Calculated properties

Within DFT (PBEsol), ordered BaZr$_{0.5}$Ti$_{0.5}$O$_{3}$ in P4/mmm, tetragonal (under 12 GPa) is found to have a volume of 12.9 Å³ per atom. Within DFT (PBEsol), Li$_{2}$IrFeO$_{4}$ in R-3m, rhombohedral (under 3 GPa) is found to have a net magnetic moment of 0.58 μB per atom. NiWO4 in P2/c (-1.2% uniaxial strain along [100]) was studied in BLYP, where its net magnetic moment equals 0.33 μB per atom. A sheet of TaSnS4 (+1.2% biaxial strain in its plane) was studied in DFT (LDA), where its density of states within about 0.2 eV of the Fermi level equals 0.421 states/eV per atom and its mean in-plane stress, positive in tension equals 0.969 N/m. Within MS2, ThCo$_{2}$H$_{2}$ in P6/mmm, hexagonal is found to have a formation energy of -0.25 eV per atom. Within DFT (PBEsol), 9R lithium metal is found to have a density of states within about 0.2 eV of the Fermi level of 0.496 states/eV per atom, a mean Fermi velocity of 7.721 10⁵ m/s, a Drude plasma energy (mean over directions) of 6.509 eV, a Drude plasma energy (in the basal plane) of 6.499 eV, a Drude plasma energy (along c) of 6.530 eV and a resistivity times mean free path, ρλ (mean over directions) of 9.611 10⁻¹⁶ Ω m². When Li (Im-3m) is measured, the plasma energy is 6.4 eV (Drude fit to optical data) and the plasma energy is 6.4 eV (by fitting optical data). Zr$_{3}$Si$_{3}$N$_{8}$ in R-3m, rhombohedral (uniaxially strained by +0.5% along [11-20]) was studied in DFT (PBEsol), where its calculated smallest direct gap equals 1.458 eV. Within DFT (PBE), CdZnW2O8 in P2 (-0.8% uniaxial strain along [001]) is found to have a lattice constant a of 4.924 Å, a lattice constant b of 6.000 Å, a lattice constant c of 5.010 Å, a density of 7.557 g/cm³, a mean distance to the nearest neighbour of 1.903 Å and a shortest distance from W to its first shell of neighbours of 1.800 Å. ordered NiGe$_{0.5}$Si$_{0.5}$ in P2$_{1}$/m, monoclinic was studied in DFT (PBEsol), where its volume equals 12.7 Å³ per atom. ordered In$_{0.125}$Ga$_{0.875}$N in P3m1, trigonal was studied in DFT (LDA), where its volume equals 11.6 Å³ per atom. beryllium selenate in I-4, tetragonal was studied in DFT (r2SCAN), where its lowest optical phonon at the zone centre (negative if imaginary) equals 178.2 cm⁻¹. Cd4ZnHgTe6 in Pm (+0.75% uniaxial strain along [010]) was studied in PET-OMat-S (machine-learned potential), where its energy relative to the unstrained cell equals 0.244 meV/atom and its uniaxial stress, positive in tension equals 0.290 GPa. Within PET-OMAD-S (machine-learned potential), Mg$_{3}$VN$_{3}$ in Cmcm, orthorhombic is found to have a bulk modulus of 115 GPa. Within DFT (r2SCAN), Ga3AlP3Sb in Amm2 is found to have a volume of 22.4 Å³ per atom. ordered In$_{0.5}$Ga$_{1.5}$O$_{3}$ in R3, rhombohedral (ε = +1.5% along [0001], all other strain components zero) was studied in DFT (PBEsol), where its calculated smallest direct gap equals 2.156 eV. In experiments on In0.5Ga1.5O3 (alloy, monoclinic beta-Ga2O3 type (dominant), C2/m), the band gap is 4.55 eV (film). Hf3ZrO8 in P-42m (-2% uniaxial strain along [001]) was studied in DFT (r2SCAN) (remark: doubtful), where its hole mass (harmonic mean over directions) equals 1.696 m_e. Within DFT (PBEsol), ordered Hf$_{0.6}$Zr$_{0.4}$C in R-3m, rhombohedral (sheared by +3.6% between the [0001] and [1-100] axes) is found to have a density of states within about 0.2 eV of the Fermi level of 0.144 states/eV per atom, an energy relative to the unstrained cell of 9.881 meV/atom and a shear stress of 7.180 GPa. ordered TiTa$_{0.5}$Nb$_{0.5}$B$_{4}$ in Pmmm, orthorhombic (ε$_{biax}$ = +1.5% in the (100) plane) was studied in DFT (PBEsol), where its lattice constant a equals 3.040 Å, its lattice constant b equals 5.376 Å, its lattice constant c equals 6.557 Å, its density equals 7.068 g/cm³, its mean distance to the nearest neighbour equals 1.980 Å and its shortest distance from Nb to its first shell of neighbours equals 2.441 Å. BaMnSb$_{2}$ in I4/mmm, tetragonal (uniaxially strained by -0.75% along [110]) was studied in MACE-MPA-0 (machine-learned potential), where its volume equals 30.7 Å³ per atom. When unstrained BaMnSb2 (I4/mmm) is measured, the volume is 31.22 Å³/atom (diffraction). TiVO$_{4}$ in Pc, monoclinic (uniaxially strained by -0.75% along [010]) was studied in PET-OMat-S (machine-learned potential), where its energy relative to the unstrained cell equals 0.276 meV/atom and its uniaxial stress, positive in tension equals -1.147 GPa. Within DFT (PBE), D022 zirconium trialuminide (in the ZrGa$_{3}$ lattice) (remark: doubtful) is found to have a mean Fermi velocity of 6.345 10⁵ m/s. An isolated sheet of ordered Hf$_{0.5}$Zr$_{0.5}$Si$_{0.5}$Ge$_{0.5}$Te$_{4}$ was studied in optB88-vdW, where its calculated band gap equals 0.83 eV. NiAgIn3 in P3m1 (+1% biaxial strain in the (10-10) plane) was studied in LAK, where its density of states within about 0.2 eV of the Fermi level equals 0.249 states/eV per atom. Within DFT (PBEsol), FeSi in P213 (on the lattice of RuSi) is found to have an elastic constant C44 of 86.92 GPa, a largest spin moment on one atom of 1.148 μB, a Poisson's ratio (Hill average) of 0.151, a longitudinal speed of sound in a polycrystal of 5.575 km/s, a transverse speed of sound in a polycrystal of 3.575 km/s and an elastic Debye temperature of 498.5 K. Experimentally, unstrained FeSi (B20, P213) has a Debye temperature of 680 K (from elastic constants). Experimentally, unstrained FeSi (P213) has a C44 of 125.2 GPa (single crystal, 300 K).